First-principles data

Calculations on Al-site Sn (next to 8 Al and 4 Cu) in Al5Cu2 (No. 2) (1/25 substitution) with WC yield a N(E) within ~0.4 eV of EF of 0.325 states/eV per atom.
Calculations on vanadium-site Fe in V2Ti3Ge3 (No. 193) (1/8 substitution) with PBE yield a N(E) within ~0.4 eV of EF of 0.786 states/eV per atom, an electron spin polarization in an energy window around EF of 1.06 %, a total spin magnetic moment of the cell of 2.123 μB and a largest single-site spin moment (m_max) of 1.933 μB.
With PBEsol, we obtain for the (010) surface of Hf2TiC3 (Cmmm) (20.3 Å film) a WF of 4.28 eV.
Calculations on a two-dimensional crystal of HfSeS (No. 8) (1L nanosheet) with PBE+D3(BJ) yield an energy of cleavage of 0.40 J m⁻².
With r2SCAN, we obtain for a neutral Al vacancy (site 2 of 6) in GaAl6As5Sb2 (Cm) (42-atom cell) (remark: doubtful: the moment doesn't fit the electron count, so bands are partly filled on this k-mesh) a total spin magnetic moment of the cell of 0.518 μB and a largest single-site spin moment (m_max) of 0.150 μB.
Calculations on a (110) film of PdSn4 (about 8 Å thick, with Pb for the outermost Sn) with r2SCAN yield a N(E) within ~0.2 eV of EF of 0.424 states/eV per atom.
With PBEsol, we obtain for a neutral vacant O site (next to 1 Ti) in TiBaO3 (No. 6) (30-atom supercell, referenced to the pure elements) a defect formation energy of 5.21 eV.
With PBEsol, we obtain for InAu (No. 6) a N(E) within ~0.4 eV of EF of 0.327 states/eV per atom.
With MACE-MPA-0 (machine-learned potential), we obtain for Ti3CN2 (P21/m) a B0 of 276 GPa.
With PBE, we obtain for a slab cut parallel to the (110) plane of CoSi (thickness of about 10 Å, with substitution of the outermost Co by Ir) a N(E) within ~0.2 eV of EF of 0.483 states/eV per atom, an electron spin polarization in an energy window around EF of 7.37 % and a largest single-site spin moment (m_max) of 0.649 μB.
With PBEsol, we obtain for the (100) surface of CaN2 (I4/mmm) (5.4 Å film) (remark: doubtful: it includes the strain energy of another functional's geometry) a specific surface energy of 0.67 J m⁻².
Calculations on a (001)-oriented surface of anhydrite (CaSO4) (No. 63) (thickness t = 3.5 Å) with r2SCAN yield an IP of 7.16 eV.
Experiment gives Cd4CsAs3 (P4/mmm) a volume of 27.29 Å³/atom (200 K, diffraction). With PET-OMAD-S (machine-learned potential), we obtain for Cd4CsAs3 (No. 12) a cell volume per atom of 27.4 Å3/atom.
Calculations on fluorite-type CoSi2 (111) (thickness t = 12.3 Å) with PBEsol yield an average nearest-neighbour interatomic distance of 2.281 angstrom, a z_max − z_min of the slab's atomic positions of 10.45 angstrom and a smallest interatomic separation of 2.265 angstrom.
Calculations on Ti3TaC4 (No. 12) with PBEsol yield a cell length a of 5.317 angstrom, a lattice parameter b of 3.072 angstrom, a cell parameter along the c axis of 10.13 angstrom, a D_calc of 7.595 g cm⁻³, an average nearest-neighbour interatomic distance of 2.159 angstrom and a mean nearest-neighbour (NN) distance of tantalum for a coordination number of 6 of 2.188 angstrom.
Calculations on a slab cut parallel to the (11-20) plane of NiPdCo (thickness t ≈ 8 Å) with LDA yield a WF of 4.93 eV.
With PBE, we obtain for the (100) surface of CoNiSi2 (P21) (8.9 Å film) a WF of 4.93 eV.
As measured, bulk Al (Fm-3m) has a band gap of 0 eV (a metal, no gap). With PBE, we obtain for fcc Al (110) (thickness t = 5.6 Å) a calculated VBM–CBM gap of 0.00 eV.
Calculations on Al6Ag (11-20) (No. 148) (thickness t = 3.8 Å) with PBEsol yield a WF of 4.33 eV.
With HSE06@PBE, we obtain for the (11-20) surface of MgZn3O4 (P3m1) (6.5 Å film) an IP of 7.40 eV.
With AM05, we obtain for Se-site As in Sn4S5Se2Te (No. 8) (1/4 substitution) (remark: doubtful) a total spin magnetic moment of the cell of 0.285 μB and a largest single-site spin moment (m_max) of 0.065 μB.
With B3LYP, we obtain for Ge-site In in ordered Sn0.5Ge0.5O2 (No. 88) (25% In substitution) a calculated largest energy gap near the Fermi level of 1.892 eV and a calculated electronic gap between occupied and empty levels of 0.000 eV.
With rev-vdW-DF2, we obtain for a two-dimensional crystal of NbSeTe (No. 186) (1L nanosheet) an average nearest-neighbour interatomic distance of 2.672 angstrom, a thickness excluding van der Waals radii of 3.511 angstrom and a cell length a of 3.564 angstrom.
Calculations on the (110) surface of CoCu2 (C2/m) (9.4 Å film) with r2SCAN (remark: doubtful: it includes the strain energy of another functional's geometry) yield a specific surface energy of 2.06 J m⁻².